Calculated properties

We ran HSE12s on NiAs-type NbS (at 7.5 GPa) and found that its theoretical band gap Eg is 0.00 eV.

When MgLaIrGe2 (I-4m2) (+1.2% uniaxial strain along [001]) is calculated with PBEsol, the V/N is 19.3 A^3/atom.

When Zr2RuGe2 (P4/mbm) is calculated with r²SCAN, the near-Fermi-level density of states (DOS, window half-width ≈ 0.2 eV) is 0.309 states/eV per atom.

We ran r²SCAN-L on CrPPt5 (P4/mmm) (NSP calculation) (remark: doubtful: it includes the strain energy of another functional's geometry) and found that its ΔE vs. ferromagnetic start is 1264 meV per Cr atom.

When Cd2SeTe5Zn4 (P3m1) is calculated with HSE06, the theoretical smallest direct gap is 1.204 eV and the mh* (harmonic average over directions) is 0.305 m0.

When Mo2V3 (R-3m) is calculated with PET-OMat-S (machine-learned potential), the E_form is -0.11 eV atom⁻¹.

When GeLaZn (P63/mmc) is calculated with PBEsol, the lowest optical-branch frequency at the BZ center (negative for an imaginary mode) is 68.16 1/cm.

When CO2 (Pnma) is calculated with rVV10, the electron effective mass is 0.75 m0.

We ran r²SCAN on AgAu6In2 (C2/m) and found that its V/N is 18.5 A^3/atom.

We ran r²SCAN-L on FeZn3O4 (Amm2) (spins parallel) and found that its net spin moment is 0.52 Bohr magnetons per atom.

When AlBIn2P4 (Amm2) is calculated with GFN1-xTB (tight binding), the V/N is 21.4 A^3/atom.

When As2Mg2MnO8 (P-1) is calculated with PBEsol (remark: doubtful), the electron effective mass is 0.45 m0.

We ran HSE06@PBE on AlGaS4Zn (I-4) (at 0.5 GPa) and found that its theoretical smallest direct gap is 4.053 eV.

When GaSn2Zr (I4/mmm) is calculated with MS1, the near-Fermi-level density of states (DOS, window half-width ≈ 0.2 eV) is 0.649 states/eV per atom and the mean carrier speed at the Fermi energy is 4.733 10⁵ m/s.

When Cr3Fe5 (Cmmm) is calculated with mBEEF (remark: doubtful), the net spin moment is 0.69 Bohr magnetons per atom.

When fcc Ag (biaxially strained by -0.75% in the (110) plane) is calculated with EAM (force field), the V/N is 17.0 A^3/atom. Experiment gives unstrained Ag (Fm-3m) a volume of 17.05 Å³/atom (293 K, diffraction).

We ran GW (G₀W₀@HSE06) on CdPb4S5 (I4/mmm) (uniaxially strained by +2% along [100], zero transverse strain) and found that its theoretical band gap Eg is 1.36 eV.

We ran PBEsol on AgLaPb (P63mc) and found that its V/N is 26.5 A^3/atom.

When Be2Cd2SSe3 (P3m1) is calculated with TASK, the mh* (harmonic average over directions) is 0.512 m0.

We ran r²SCAN on Al6CoCu2Ir (P-3m1) (P-3m1 configuration, 33% heteroatomic pairs) and found that its V/N is 14.6 A^3/atom.

When Cs2F5Mn (P4/mmm) (biaxially strained by +0.5% in the (001) plane) is calculated with PET-OMat-S (machine-learned potential) (remark: not the ground state), the E(ε) − E(0) is 0.116 meV per atom and the mean in-plane stress σ∥ (positive = tensile) is 0.162 GPa.

When Be2Ge2PSbAs2 (P1) (P1 order with 58% unlike pairs) is calculated with MACE-MPA-0 (machine-learned potential), the incompressibility is 69 GPa.

When Ge2Se3Sn2Te (Amm2) is calculated with rVV10, the theoretical band gap Eg is 0.37 eV.

We ran TASK on O (Cmme) (remark: doubtful) and found that its mh* (harmonic average over directions) is 2.491 m0.